Simulation summary

compound & symmetry & system & method & remark & result & lab value \\
\hline
SiIn & I-4m2 & at 1 GPa & GGA-PBEsol & - & lattice parameter along the a axis 5.296 Å; c-axis length 2.900 Å; crystallographic density Dx 5.834 g/cm3; mean NN distance 2.745 Å; shortest bond length from Si to its first coordination sphere 2.745 Å; first-shell Si bond distance (max.) 2.900 Å & - \\
V3Ni2Sr5O14 & P-3m1 & - & PBE+U & - & lattice parameter along the a axis 5.602 Å; c-axis length 11.88 Å & - \\
PtSSe & C2/m & - & PBE+D3(BJ) & - & lattice parameter along the a axis 11.53 Å; b-axis length 3.667 Å; c-axis length 6.344 Å; crystallographic density Dx 9.011 g/cm3; mean NN distance 2.434 Å; angle between the a and c axes of the conventional cell 122.8 ° & - \\
2H-BaCoO3 & P63/mmc & +2% biaxial strain in the (0001) plane & GGA-PBEsol & - & lattice parameter along the a axis 5.727 Å; c-axis length 4.697 Å; crystallographic density Dx 6.080 g/cm3; mean NN distance 2.075 Å; shortest bond length from Ba to its first coordination sphere 2.870 Å; first-shell Ba bond distance (max.) 2.986 Å & unstrained BaCoO3 (BaNiO3 type, P63/mmc): density 6.1 g/cm³; unstrained BaCoO3 (hexagonal, P63/mmc): a = 5.652, c = 4.763 Å \\
rhombohedral barium titanate & - & -1% uniaxial strain along [0001] & GGA-PBE & - & lattice parameter along the a axis 5.754 Å; c-axis length 7.026 Å; crystallographic density Dx 5.767 g/cm3; mean NN distance 2.060 Å; shortest bond length from Ba to its first coordination sphere 2.792 Å; first-shell Ba bond distance (max.) 2.954 Å & unstrained BaTiO3 (R3m): a = 5.654, c = 6.953 Å (diffraction); unstrained BaTiO3 (phase not stated): density 5.9 g/cm³ (described as isotropic) \\
Mn2HoBaO6 & Cmmm & - & PBE+U & - & lattice parameter along the a axis 7.742 Å; b-axis length 7.963 Å; c-axis length 7.737 Å & - \\
Al2NiCo & P4/mmm & at 4 GPa & LDA & - & lattice parameter along the a axis 2.780 Å; c-axis length 5.656 Å; crystallographic density Dx 6.518 g/cm3; mean NN distance 2.416 Å; shortest bond length from Ni to its first coordination sphere 2.433 Å; first-shell Ni bond distance (max.) 2.433 Å & - \\
MoTaAs2I2 & Cm & +1% uniaxial strain along [010] & PBE+D3(BJ) & - & lattice parameter along the a axis 12.83 Å; b-axis length 3.524 Å; c-axis length 6.047 Å; crystallographic density Dx 8.366 g/cm3; mean NN distance 2.627 Å; shortest bond length from Mo to its first coordination sphere 2.549 Å & - \\
GaCaGeH & P3m1 & - & GGA-PBE & - & lattice parameter along the a axis 4.155 Å; c-axis length 4.792 Å; crystallographic density Dx 4.251 g/cm3; shortest bond length from Ca to its first coordination sphere 2.422 Å; first-shell Ca bond distance (max.) 2.422 Å & a = 4.151, c = 4.8 Å (diffraction) \\
SnIn2Ag2 & Cm & -1% biaxial strain in the (100) plane & GGA-PBEsol & - & lattice parameter along the a axis 9.682 Å; b-axis length 4.247 Å; c-axis length 6.692 Å; crystallographic density Dx 8.718 g/cm3; mean NN distance 2.925 Å; shortest bond length from In to its first coordination sphere 2.887 Å & - \\
Al5PAs4 & R3m & - & GGA-PBE & - & lattice parameter along the a axis 4.021 Å; c-axis length 49.24 Å; crystallographic density Dx 3.364 g/cm3; mean NN distance 2.450 Å; shortest bond length from P to its first coordination sphere 2.388 Å; first-shell P bond distance (max.) 2.435 Å & - \\
magnesium (Mg) & I4/mmm & - & GGA-PBEsol & doubtful & lattice parameter along the a axis 3.658 Å; c-axis length 3.346 Å & - \\
Ni13La3B2 & P6/mmm & - & GGA-PBE & - & lattice parameter along the a axis 5.056 Å; c-axis length 10.96 Å & a = 5.072 Å (298 K) \\
BiSb3Se2Te3S & Cm & - & PBE+D3(BJ) & - & lattice parameter along the a axis 19.77 Å; b-axis length 4.160 Å; c-axis length 7.147 Å; crystallographic density Dx 6.548 g/cm3; mean NN distance 2.867 Å; angle between the a and c axes of the conventional cell 98.12 ° & - \\
Al2AsSb & R3m & - & GGA-PBE & - & lattice parameter along the a axis 4.231 Å; c-axis length 20.76 Å; crystallographic density Dx 3.879 g/cm3; mean NN distance 2.542 Å; shortest bond length from Sb to its first coordination sphere 2.637 Å; first-shell Sb bond distance (max.) 2.689 Å & - \\
Mo2WN3 & P-6m2 & -2% uniaxial strain along [0001] & GGA-PBEsol & - & lattice parameter along the a axis 2.842 Å; c-axis length 16.70 Å; crystallographic density Dx 11.87 g/cm3; mean NN distance 2.146 Å; shortest bond length from Mo to its first coordination sphere 2.140 Å; first-shell Mo bond distance (max.) 2.165 Å & - \\
Ti2CO2 & I-4m2 & at 6 GPa & GGA-PBEsol & - & lattice parameter along the a axis 3.247 Å; c-axis length 10.91 Å; crystallographic density Dx 4.036 g/cm3; mean NN distance 1.866 Å; shortest bond length from C to its first coordination sphere 2.018 Å; first-shell C bond distance (max.) 2.018 Å & - \\
titanium dioxide (TiO2) & P3121 & -1% uniaxial strain along [0001] & GGA-PBE & - & lattice parameter along the a axis 5.776 Å; c-axis length 6.256 Å; crystallographic density Dx 2.201 g/cm3; mean NN distance 1.820 Å; shortest bond length from O to its first coordination sphere 1.820 Å; first-shell O bond distance (max.) 1.820 Å & unstrained TiO2 (rutile, P42/mnm): density 4.2 g/cm³ (specific gravity) \\
ZnMg3Te4 & Cmmm & +1.5% uniaxial strain along [001] & r²SCAN & - & lattice parameter along the a axis 8.447 Å; b-axis length 11.62 Å; c-axis length 4.272 Å; crystallographic density Dx 5.137 g/cm3; mean NN distance 2.820 Å; shortest bond length from Te to its first coordination sphere 2.669 Å & - \\
In3GaAl2Sb6 & P-4m2 & +1% biaxial strain in the (001) plane & GGA-PBEsol & - & lattice parameter along the a axis 4.533 Å; c-axis length 18.68 Å; crystallographic density Dx 5.184 g/cm3; mean NN distance 2.721 Å; shortest bond length from Sb to its first coordination sphere 2.688 Å; first-shell Sb bond distance (max.) 2.812 Å & - \\
AuMn3La2Si4 & P-4m2 & +1% biaxial strain in the (001) plane & LDA & - & lattice parameter along the a axis 4.095 Å; c-axis length 10.04 Å; crystallographic density Dx 7.419 g/cm3; mean NN distance 2.544 Å; shortest bond length from Si to its first coordination sphere 2.327 Å; first-shell Si bond distance (max.) 2.555 Å & - \\
TiSi2O6 & C2 & -1% biaxial strain in the (001) plane & GGA-PBE & - & lattice parameter along the a axis 9.364 Å; b-axis length 4.992 Å; c-axis length 5.769 Å; crystallographic density Dx 2.464 g/cm3; mean NN distance 1.650 Å; shortest bond length from O to its first coordination sphere 1.628 Å & - \\
Sn2ScSrSi2 & Amm2 & -1.5% biaxial strain in the (001) plane & GGA-PBEsol & - & lattice parameter along the a axis 6.278 Å; b-axis length 4.145 Å; c-axis length 10.32 Å; crystallographic density Dx 5.268 g/cm3; mean NN distance 2.860 Å; shortest bond length from Sn to its first coordination sphere 2.814 Å & - \\
TiZrSn2O6 & Amm2 & +1.5% biaxial strain in the (001) plane & r²SCAN & - & lattice parameter along the a axis 7.956 Å; b-axis length 5.903 Å; c-axis length 5.954 Å; crystallographic density Dx 5.612 g/cm3; mean NN distance 1.971 Å; shortest bond length from Sn to its first coordination sphere 2.151 Å & - \\
NbWSe4 & C2/m & - & PBE+D3(BJ) & - & lattice parameter along the a axis 25.85 Å; b-axis length 3.352 Å; c-axis length 5.803 Å; crystallographic density Dx 8.031 g/cm3; mean NN distance 2.547 Å; angle between the a and c axes of the conventional cell 102.9 ° & - \\
CrAu7 & Fm-3m & - & GGA-PBEsol & - & lattice parameter along the a axis 8.128 Å; crystallographic density Dx 17.70 g/cm3; mean NN distance 2.874 Å & - \\
WTiO5 & Pmn21 & +2.4% biaxial strain in the (001) plane & r²SCAN & - & lattice parameter along the a axis 3.883 Å; b-axis length 3.966 Å; c-axis length 12.35 Å; crystallographic density Dx 5.443 g/cm3; mean NN distance 1.804 Å; shortest bond length from O to its first coordination sphere 1.687 Å & - \\
orthorhombic La-123 & - & - & r²SCAN & - & lattice parameter along the a axis 3.881 Å; b-axis length 3.926 Å; c-axis length 11.76 Å; crystallographic density Dx 6.638 g/cm3; mean NN distance 2.105 Å & a = 3.923, c = 11.782 Å (La-123 structure, X-ray diffraction, on the paper's own axes) \\
Nb2Se3Te & P3m1 & -2% biaxial strain in the (0001) plane & PBE+D3(BJ) & - & lattice parameter along the a axis 3.403 Å; c-axis length 12.58 Å; crystallographic density Dx 7.244 g/cm3; mean NN distance 2.613 Å; shortest bond length from Nb to its first coordination sphere 2.570 Å; first-shell Nb bond distance (max.) 2.778 Å & - \\
TiSn3S4Te4 & R3m & -0.8% biaxial strain in the (0001) plane & GGA-PBEsol & - & lattice parameter along the a axis 7.756 Å; c-axis length 18.91 Å; crystallographic density Dx 5.273 g/cm3; mean NN distance 2.602 Å; shortest bond length from Sn to its first coordination sphere 2.573 Å; first-shell Sn bond distance (max.) 2.622 Å & - \\
SnZnMgGeO6 & R3 & - & GGA-PBEsol & - & lattice parameter along the a axis 5.136 Å; c-axis length 13.87 Å; crystallographic density Dx 5.925 g/cm3; mean NN distance 1.953 Å & - \\
ZnCdO2 & P3m1 & -0.75% biaxial strain in the (0001) plane & GGA-PBEsol & - & lattice parameter along the a axis 3.354 Å; c-axis length 5.678 Å; crystallographic density Dx 6.298 g/cm3; mean NN distance 2.014 Å; shortest bond length from O to its first coordination sphere 1.936 Å; first-shell O bond distance (max.) 2.192 Å & - \\